First-principles data

Q: What does DFT-HSE06 give for HgMg<sub>3</sub>S<sub>4</sub> (P-43m) (-0.75% axial strain in the [001] direction)?
A: The calculated minimum direct band gap is 2.864 eV.

Task: estimate the r²SCANh+SOC result for AlBiO<sub>3</sub> (Cm).
Answer: calculated minimum direct band gap 3.412 eV

Task: estimate the DFT-HSE06 result for HgPb<sub>5</sub>Se<sub>3</sub>Te<sub>3</sub> (P3m1).
Answer: calculated minimum direct band gap 1.035 eV

Q: What does DFT-HSE06 give for K<sub>2</sub>NbO<sub>6</sub>Ta (Imm2)?
A: The calculated minimum direct band gap is 3.421 eV.

Task: estimate the r²SCAN0+SOC result for Cd4MgZnSe5Te (Cm) (-1% biaxial strain in the (001) plane).
Answer: calculated minimum direct band gap 2.450 eV, total energy per atom referenced to zero strain 1.232 meV atom⁻¹ and mean in-plane stress σ<sub>∥</sub> (positive = tensile) -0.709 GPa

Task: estimate the HISS result for RaS<sub>2</sub> (C2/c) ((001) biaxial strain, ε = -0.8%).
Answer: calculated minimum direct band gap 3.393 eV, total energy per atom referenced to zero strain 0.677 meV atom⁻¹ and mean in-plane stress σ<sub>∥</sub> (positive = tensile) -0.426 GPa

Q: What does MS2 give for IrNaSSe (R3m)?
A: The calculated minimum direct band gap is 1.072 eV.

Task: estimate the DD-r²SCANH result for InVO4 (Cmcm) (-1.6% uniaxial strain along [100]).
Answer: calculated minimum direct band gap 5.931 eV

Task: estimate the mTASK result for Al<sub>2</sub>AsGaP<sub>2</sub> (I-4m2).
Answer: calculated minimum direct band gap 2.779 eV

Q: What does DFT-r2SCAN give for Mg<sub>3</sub>Pb<sub>4</sub>S<sub>7</sub> (R-3m) (+2.25% axial strain in the [0001] direction) (remark: doubtful: the gap is so narrow that the bands may be crossed or inverted)?
A: The calculated minimum direct band gap is 1.246 eV.

Q: What does mBJ give for RbS<sub>2</sub>Y (P6<sub>3</sub>/mmc)?
A: The calculated minimum direct band gap is 3.980 eV.

Task: estimate the DFT-r2SCAN result for CaCl<sub>6</sub>LaNa (P3).
Answer: calculated minimum direct band gap 4.498 eV

Task: estimate the DFT-r2SCAN result for GeTe<sub>2</sub> (Fdd2) ((001) biaxial strain, ε = -3%).
Answer: calculated minimum direct band gap 0.812 eV

Task: estimate the DFT-HSE06 result for alpha-Ge<sub>3</sub>N<sub>4</sub>.
Answer: calculated minimum direct band gap 3.854 eV

Task: estimate the GW (G0W0@r²SCAN) result for 3R-AgInO<sub>2</sub> (uniaxial [1-100] strain of +2.4%, laterally clamped).
Answer: calculated minimum direct band gap 2.414 eV
Experimentally, unstrained AgInO2 (3-layer polytype, R-3m) has a smallest direct gap of 3.0 eV (powder, diffuse reflectance).

Q: What does optB86b-vdW+U give for O<sub>2</sub>Rb<sub>2</sub>Zn (Ibam)?
A: The calculated minimum direct band gap is 2.337 eV.

Task: estimate the HSE06+D3 result for AsClO (P4/nmm).
Answer: calculated minimum direct band gap 3.415 eV

Q: What does DFT-HSE06 give for LiZrIrSi (F-43m)?
A: The calculated minimum direct band gap is 2.791 eV and the hole eff. mass (directional harmonic avg.) is 0.610 mₑ.

Q: What does TASK give for CdMgS<sub>2</sub> (P-4m2)?
A: The calculated minimum direct band gap is 3.813 eV.

Task: estimate the optB88-vdW result for Cl<sub>2</sub>Ti (R3m).
Answer: calculated minimum direct band gap 0.996 eV

Q: What does DD-r²SCANH give for As<sub>3</sub>Ga<sub>4</sub>InP<sub>2</sub> (R3m) (under 1 GPa pressure)?
A: The calculated minimum direct band gap is 1.552 eV.

Q: What does DFT-r2SCAN give for Rb<sub>3</sub>SeTaTe<sub>3</sub> (R3m) (in the K<sub>3</sub>TaSeTe<sub>3</sub> lattice)?
A: The calculated minimum direct band gap is 1.689 eV.

Task: estimate the TASK result for RbKSe (F-43m).
Answer: calculated minimum direct band gap 4.728 eV

Q: What does mBJ give for VNO (P21/c)?
A: The calculated minimum direct band gap is 1.356 eV.